{"formula": "ScAlO₃", "sg": "No. 161", "case": "+3% biaxial strain in the (0001) plane, other dimensions held", "xc": "rigid-ion Morse (force field)", "lowest zone-center optical phonon frequency (negative if imaginary) [cm⁻¹]": 171.9}
{"formula": "ordered Mg₀.₆Cd₀.₄O", "sg": "No. 139", "xc": "vdW-DF-cx", "m_h* (harmonic average over directions) [m_e]": 0.705}
{"formula": "ilmenite MgSnO₃", "xc": "DFT-PBEsol", "length of lattice vector a [angstrom]": 5.279, "c-axis lattice parameter [angstrom]": 14.10, "ρ [g/cm3]": 5.593, "mean NN distance [angstrom]": 2.045, "shortest O–X distance (X in the first shell) [angstrom]": 2.041, "longest O–neighbour distance in the first coordination sphere [angstrom]": 2.189, "expt.": "a = 5.234 Å (rhombohedral)"}
{"formula": "PbSiGe₂", "sg": "No. 25", "xc": "PET-MAD-S 1.6 (machine-learned potential)", "average volume per atom [Å³ per atom]": 26.6}
{"formula": "Al2Ga2NAs3", "sg": "Pm", "xc": "DFT-PBEsol", "ρ [g/cm3]": 4.635, "mean NN distance [angstrom]": 2.195, "length of lattice vector a [angstrom]": 5.282, "cell length b [angstrom]": 3.811, "c-axis lattice parameter [angstrom]": 7.692, "conventional unit cell angle β [°]": 90.25}
{"formula": "Sn₂GeC₂", "sg": "No. 160", "xc": "MACE-MPA-0 (machine-learned potential)", "ΔE_f [eV/atom]": 0.69}
{"formula": "Ga5As2Sb3", "sg": "R3m", "case": "-1% biaxial strain in the (0001) plane", "xc": "DFT-PBEsol", "energy relative to the unstrained structure [meV/atom]": 2.325, "average in-plane normal stress (+ tensile, − compressive) [GPa]": -1.335}
{"formula": "Pb₃Zr₂SnO₉", "sg": "No. 123", "case": "at 3 GPa", "xc": "DFT-r2SCAN", "computed bandgap energy [eV]": 2.93}
{"formula": "Co₂B", "sg": "No. 140", "xc": "DFT (LDA)", "spin polarization near the Fermi level [%]": -46.09, "largest on-site spin moment [μB]": 0.713, "expt.": "ordered moment = 0.8 μB (tetragonal CuAl2-type, for Co)"}
{"formula": "ordered Hf₀.₅Zr₀.₅O₂", "sg": "No. 119", "xc": "DFT-PBE", "bulk elastic modulus [GPa]": 181}
{"formula": "ordered SnS₁.₅Se₀.₅", "sg": "No. 44", "case": "+1.2% uniaxial strain along [100]", "xc": "DFT-r2SCAN", "computed bandgap energy [eV]": 1.13}
{"formula": "hcp Co", "xc": "DFT-PBEsol", "average volume per atom [Å³ per atom]": 10.3, "expt.": "volume = 11.07 Å³/atom (diffraction)"}